DFT results

- AgCuLi2S2 (No. 115): PET-OMAD-S (machine-learned potential) average volume per atom 15.5 A^3/atom
- MoWTaN3 (No. 156), substitutional Hf on the W site (HfW), 1 in every 4 substituted: PBEsol density of states within about 0.4 eV of the Fermi energy 0.382 states/eV per atom
- NbScSi2 (No. 31): PBE min. optical phonon freq. at Γ (imag. as negative) 151.2 1/cm
- (100) ZnHg2SeTe2 surface (No. 44), film thickness 6.6 Å: LDA electron affinity χ 4.25 eV
- Al2NP (No. 156): PET-OMat-S (machine-learned potential) average volume per atom 15.2 A^3/atom
- gallium monosulfide (No. 166), freestanding sheet, 2-layer: r²SCAN+D3(BJ) cleaving energy 0.27 J/m2
- (010) ordered In0.5Al0.5P surface (No. 26), film thickness 13.8 Å: r2SCAN IP 5.54 eV
- 4H-lead diiodide (No. 186), freestanding sheet, thickness 1 layer: PBE0@PBE computed minimum vertical band gap 4.308 eV; vs measured: PbI2 (P63mc): optical gap = 2.58 eV (nanostructure, 3 layers, 3 nm, 4 K, exciton photoluminescence peak wavelength)
- rock-salt ZnO (Fm-3m), (001) surface, 6.4 Å film: PBE electron affinity χ 4.58 eV; vs measured: ZnO (wurtzite, P63mc): electron affinity = 4.57 eV (298 K)
- ReMoS4 (No. 9), freestanding sheet, 2-layer: rev-vdW-DF2 cleaving energy 0.42 J/m2
- (110) L10 PtNi surface (No. 123), film thickness 5.8 Å: PBE computed energy band gap 0.00 eV; vs measured: bulk Pt0.5Ni0.5 (alloy, disordered fcc, Fm-3m): band gap = 0 eV (a metal, no gap)
- zinc-blende SiGe (F-43m), (110) surface, 21.5 Å film, hydrogen-capped: HSE06@PBE IP 4.79 eV